Calculated properties

Q: What does GLLB-SC give for BaBiO2Br in I4mm (uniaxial strain ε = +1% along [110])?
A: The calculated band-gap energy is 3.70 eV.

Task: estimate the vdW-DF-C09 result for LiBiPb2O6 in R3 (-1.5% (0001) biaxial strain, out-of-plane dimension fixed).
Answer: calculated band-gap energy 0.68 eV

Q: What does LAK give for InGa2AsSb2 in P3m1 (under +0.75% shear between [0001] and [1-100])?
A: The calculated band-gap energy is 0.00 eV.

Task: estimate the LDA (VWN) result for bixbyite indium oxide in Ia-3.
Answer: calculated band-gap energy 0.80 eV
In the lab, it shows a band gap of 2.72 eV (single crystal, indirect, optical absorption).

Q: What does GW (G0W0 from PBE) give for YGaAlN3 in P3m1?
A: The calculated band-gap energy is 1.77 eV.

Q: What does GW (G0W0 from PBE) give for ZrO2 in P42/nmc?
A: The calculated band-gap energy is 5.50 eV.
Experiment gives it a band gap of 5.8 eV (tetragonal).

Task: estimate the vdW-DF-cx result for Au in Fm-3m.
Answer: calculated band-gap energy 0.00 eV
As measured, it has a band gap of 0 eV (a metal, no gap).

Q: What does PBE+SOC give for HfSiSe in P4/nmm (-1% biaxial strain in the (001) plane)?
A: The calculated band-gap energy is 0.00 eV.

Task: estimate the GW (G0W0 from PBE) result for monoclinic hafnium oxide.
Answer: calculated band-gap energy 5.65 eV
Experimentally, it has a band gap of 5.7 eV (monoclinic).

Task: estimate the GLLB-SC result for ordered W0.5Mo0.5Se2 in P-6m2.
Answer: calculated band-gap energy 1.41 eV
When W0.5Mo0.5Se2 (monolayer, P63/mmc) is measured, the optical gap is 1.65 eV (monolayer, 12 K, photoluminescence).

Task: estimate the LDA result for ordered SbTe0.5Se0.5 in P3m1 (remark: doubtful: the gap is so narrow that the bands may be crossed or inverted).
Answer: calculated band-gap energy 0.07 eV

Q: What does LDA give for SnGeS3Se in P1 (biaxial ε_∥ = +3%, (001) plane)?
A: The calculated band-gap energy is 1.71 eV.

Q: What does HSE06 give for CaMgCl4 in P4/mmm?
A: The calculated band-gap energy is 4.54 eV.

Task: estimate the rSCAN result for hexagonal lanthanum oxysulfide (biaxial ε_∥ = +1.5%, (0001) plane).
Answer: calculated band-gap energy 3.39 eV

Task: estimate the PBEsol result for GaAl5PAs5 in Cm.
Answer: calculated band-gap energy 1.28 eV

Q: What does HSE06+D3(BJ) give for VOCl in Pmmn (+0.75% biaxial strain in the (001) plane)?
A: The calculated band-gap energy is 2.45 eV.
In the lab, unstrained VOCl (Pmmn) shows a band gap of 2.0 eV (bulk).

Task: estimate the PBEsol result for ZrCuSiAs in P4/nmm (+2% (001) biaxial strain, out-of-plane dimension fixed).
Answer: calculated band-gap energy 0.00 eV

Task: estimate the MS2 result for AlBAs2 in R3m.
Answer: calculated band-gap energy 0.85 eV

Task: estimate the GW (G0W0 from PBEsol) result for zinc-blende indium phosphide (biaxial ε_∥ = +1%, (001) plane).
Answer: calculated band-gap energy 1.05 eV
In experiments on unstrained InP (zincblende, F-43m), the band gap is 1.34 eV (300 K, direct).

Q: What does PBE give for HfTi2SiO8 in Pm (uniaxial strain ε = +1.5% along [010])?
A: The calculated band-gap energy is 1.80 eV.

Task: estimate the PBEsol result for Ti3NiSi4 in Pm (+1.5% uniaxial strain along [001]).
Answer: calculated band-gap energy 0.00 eV

Task: estimate the HSE06@PBE result for SnGe2SiO8 in Imm2.
Answer: calculated band-gap energy 3.73 eV

Task: estimate the HSE06@PBE result for 8H-SiC in P63mc (+1% biaxial strain in the (0001) plane).
Answer: calculated band-gap energy 2.66 eV
When unstrained SiC (8H, P63mc) is measured, the band gap is 2.86 eV (indirect, exciton gap).

Q: What does PBEsol give for Pb3HfNb2O9 in Cmmm (-3% biaxial strain in the (001) plane)?
A: The calculated band-gap energy is 0.00 eV.